## Ge1 Pd1 S2 Se1 [C2/m]
rev-vdW-DF2 results
mean atomic volume: 22 Å3/atom

## Fe1 Ir3 [Pm3̄m]
HSE06 results
mean atomic volume: 14 Å3/atom

## Cd1 Pb1 Sn1 Te3 [P3m1], ε_biax = +3.6% in the (0001) plane
r²SCAN results
mean atomic volume: 33 Å3/atom

## Al5 Rh4 Ti1 [P4/mmm], ε_biax = -1.5% in the (001) plane
PET-OMat-S (machine-learned potential) results
mean atomic volume: 14 Å3/atom

## Al1 As2 In3 P2 [P3m1]
r²SCAN results
mean atomic volume: 26 Å3/atom

## magnesium orthotitanate (Mg₂TiO₄) [Imma], at a pressure of 4 GPa
GAM results
mean atomic volume: 11 Å3/atom

## N2 Sc1 Y1 [R3̄m]
LDA results
mean atomic volume: 12 Å3/atom

## Cd5 Se3 Te4 Zn2 [Imm2]
PET-MAD-S 1.6 (machine-learned potential) results
mean atomic volume: 25 Å3/atom

## H1 Lu1 Se1 [P6̄m2]
HSE06 results
mean atomic volume: 16 Å3/atom

## Cu1 Mg1 Rh1 Zr1 [P4̄2m]
HSE06 results
mean atomic volume: 16 Å3/atom

## C₅H₁₁NO₂ [P2₁/c], at a pressure of 2 GPa
rVV10 results
mean atomic volume: 7 Å3/atom
measured: C5H11NO2 (P21/c) at ambient pressure: volume 8.79 Å³/atom (100 K, diffraction)

## Sr3CuTiO6 [C2/c]
PBEsol results
mean atomic volume: 13 Å3/atom

## tungsten (W) [Fd3̄m], ε_biax = +0.75% in the (001) plane
GFN1-xTB (tight binding) results
mean atomic volume: 19 Å3/atom
measured: unstrained W (Im-3m): volume 15.85 Å³/atom (diffraction)

## Ag1 Ca2 Lu1 Te4 [P2/m]
r²SCAN results
mean atomic volume: 30 Å3/atom

## Be5Fe [F-43m], spins ferromagnetic
PBEsol results
mean atomic volume: 8 Å3/atom

## Au2 La1 Zn2 [I4/mmm]
r²SCAN results
mean atomic volume: 21 Å3/atom

## Zr3Ga2 [P4/mbm]
PET-OMAD-S (machine-learned potential) results
mean atomic volume: 19 Å3/atom
measured: volume 19.94 Å³/atom (diffraction)

## C7 Nb2 Ta3 V2 [R3m], +1.6% uniaxial strain parallel to [0001]
PBEsol results
mean atomic volume: 10 Å3/atom

## Au5 Mo3 [Cmmm], at a pressure of 6 GPa
PET-OMat-S (machine-learned potential) results
mean atomic volume: 17 Å3/atom

## Al2 As5 In4 N1 [P3m1], at a pressure of 3 GPa
r²SCAN+D3(BJ) results
mean atomic volume: 23 Å3/atom

## sulfur (S) [P3₂21]
LDA results
remark: doubtful: it relaxed to a cell whose proportions differ from the given one's by over 8%
mean atomic volume: 21 Å3/atom
measured: S (Fddd): volume 26.15 Å³/atom (293 K, diffraction)

## Ag1 Au1 Cu1 Sn1 [Pmmm]
SG4 results
mean atomic volume: 17 Å3/atom

## F1 Mn1 N1 [Pmn2₁], at a pressure of 8 GPa
PBEsol results
remark: doubtful: it relaxed to a cell whose proportions differ from the given one's by over 8%
mean atomic volume: 9 Å3/atom

## carbon dioxide (CO₂) [P4₂/mnm]
PBEsol+D3(BJ) results
mean atomic volume: 14 Å3/atom
measured: CO2 (Pa-3): volume 14.82 Å³/atom (150 K, diffraction)